CaLiBi (P4/nmm) was studied in PET-OMat-S (machine-learned potential), where its shear modulus (Hill average) equals 23.02 GPa, its Young's modulus (Hill average) equals 55.38 GPa, its elastic constant C11 equals 69.23 GPa, its elastic constant C12 equals 10.99 GPa, its elastic constant C13 equals 19.77 GPa and its elastic constant C33 equals 43.46 GPa.
Within r²SCAN+D3(BJ), C₁₈H₁₀O₄ (P1̄, no. 2) (remark: doubtful) is found to have a hole mass (harmonic mean over directions) of 0.915 m_e.
In experiments on C3H3IO2 (Cmce) at ambient pressure, the volume is 13.97 Å³/atom (213 K, diffraction). Within r²SCAN+D3(BJ), C₃H₃IO₂ (Cmce, no. 64) (1.5 GPa) is found to have a volume of 12.0 Å³ per atom.
Within GFN1-xTB (tight binding), C1 N4 Si2 (Aea2, no. 41) (ε_biax = -3% in the (010) plane) is found to have a volume of 13.7 Å³ per atom.
C1 Si5 (R32, no. 155) (ε_biax = +0.5% in the (0001) plane) was studied in hybrid DFT (HSE06), where its calculated smallest direct gap equals 1.558 eV, its energy relative to the unstrained cell equals 0.779 meV/atom and its mean in-plane stress, positive in tension equals 1.559 GPa.
Ti5Ir6Al (Immm) was studied in MACE-MPA-0 (machine-learned potential) (remark: without LO-TO splitting), where its highest zone-center phonon frequency equals 328 cm⁻¹.
Within hybrid DFT (HSE06), Mn3 N1 (P6₃22, no. 182) (ε_biax = -0.8% in the (101̄0) plane) is found to have a largest spin moment on one atom of 3.461 μB.
Within WC, B4 Mo3 Pt1 (Pmmm, no. 47) is found to have a density of states within about 0.2 eV of the Fermi level of 0.492 states/eV per atom.